First-principles data

Q: What does DFT-PBEsol give for Ba2WMoO8 in No. 82?
A: The bulk modulus K is 63 GPa.

Task: estimate the DFT-r2SCAN result for Sc2InAlN4 in No. 156 (remark: without LO-TO splitting).
Answer: highest Γ-point phonon frequency 756 cm^-1

Task: estimate the PET-MAD-S 1.6 (machine-learned potential) result for Ba5Ca in No. 123.
Answer: volume 59 Å³ per atom

Task: estimate the DFT (LDA) result for La5YAu4Li2 in I4mm (remark: doubtful: it includes the strain energy of another functional's geometry).
Answer: enthalpy of formation -0.4 eV/atom

Task: estimate the DFT-HSE06 result for Ba2MgTeO6 in No. 12 (constrained to the Sr2MgTeO6 lattice).
Answer: avg. NN distance rNN 2.095 Å and mean Ba-site bond distance (CN = 12) 2.800 Å

Task: estimate the rVV10 result for Sb2PS2 in No. 12 (remark: doubtful: the gap is so narrow that the bands may be inverted).
Answer: hole effective mass (harmonic mean over directions) 0.301 mₑ

Q: What does DFT (LDA) give for CsKWO2F4 in No. 8 (remark: doubtful: it includes the strain energy of another functional's geometry)?
A: The enthalpy of formation is -2.8 eV/atom.

Q: What does DFT-PBEsol give for MgLu2GeO6 in No. 146 ((0001) in-plane biaxial strain of -1.2%)?
A: The volume is 11 Å³ per atom.

Q: What does MACE-MPA-0 (machine-learned potential) give for SrNiAgZn2 in Cmcm?
A: The enthalpy of formation is -0.2 eV/atom.

Task: estimate the HISS+SOC result for RbHgInF6 in P312.
Answer: conduction-band effective mass 0.70 mₑ

Task: estimate the WC result for CuCNSe in No. 160.
Answer: computed minimum direct band gap 2.599 eV

Q: What does DFT (LDA) give for Lu3Ag2Al in No. 164?
A: The computed energy band gap is 0.0 eV.

Task: estimate the DFT-HSE06 result for Cd2Zn2S3Se in Cmm2 (+3.6% uniaxial strain along [010], other dimensions held).
Answer: computed minimum direct band gap 2.077 eV

Task: estimate the HLE16 result for InPO4 in No. 141.
Answer: mean clamped-ion dielectric constant 2.974, static refractive index n(0) averaged over directions 1.724 and signed birefringence (nε − nω) 0.083
As measured, InPO4 (orthorhombic, Cmcm) has a refractive index of 1.618 (middle principal value).

Q: What does DFT-PBEsol give for BaCo2SbAs in No. 107?
A: The bulk modulus K is 74 GPa.

Task: estimate the PET-MAD-S 1.6 (machine-learned potential) result for LiBeP in No. 187.
Answer: lowest q = 0 optical phonon frequency ν_opt (minus sign if imaginary) 225.7 cm^-1

Q: What does HISS give for ZrTiTa2Mo6 in No. 38?
A: The computed energy band gap is 0.0 eV.

Q: What does DFT-PBEsol give for Al2STe2 in No. 44 (constrained to the Ga2STe2 lattice)?
A: The computed energy band gap is 2.0 eV.

Task: estimate the DFT (LDA) result for Sc3RhAl3Sn2 in No. 189.
Answer: enthalpy of formation -0.8 eV/atom

Q: What does DFT-PBEsol give for Mg2Si2PSb3 in No. 5?
A: The hole effective mass (harmonic mean over directions) is 0.199 mₑ, the Hill-averaged shear modulus GH is 21.30 GPa, the aggregate Young's modulus Y (VRH) is 56.22 GPa, the highest Γ-point phonon frequency of the simulation cell is 434.5 cm^-1, the isotropic Poisson ratio (VRH) is 0.320 and the longitudinal sound speed in the polycrystalline material is 4.585 km s⁻¹.

Task: estimate the DFT-r2SCAN result for ordered ScIn0.5Al0.5 in No. 123.
Answer: average DOS within approximately ±0.4 eV of the Fermi level 0.766 states/eV per atom and highest Γ-point phonon frequency of the simulation cell 293.6 cm^-1

Q: What does rev-vdW-DF2 give for NiBi2 in No. 12 (+2.4% [001] uniaxial strain)?
A: The average DOS within approximately ±0.2 eV of the Fermi level is 0.526 states/eV per atom, the elastic strain energy is 2.681 meV per atom and the axial stress under uniaxial loading (tensile positive) is 1.202 GPa.

Task: estimate the DFT-r2SCAN result for ordered Mg0.75Zn0.25O in No. 166.
Answer: a-axis lattice constant 2.983 Å, c-axis lattice parameter 29.18 Å, calculated density 4.482 g/cm3, avg. NN distance rNN 2.100 Å, shortest Zn–neighbor distance in the first coordination shell 2.136 Å and longest Zn–neighbour distance in the first coordination sphere 2.136 Å

Q: What does PET-OMAD-S (machine-learned potential) give for SrSi2 in Pnma?
A: The volume is 24 Å³ per atom.
In the lab, SrSi2 (P4332) shows a volume of 23.04 Å³/atom (diffraction).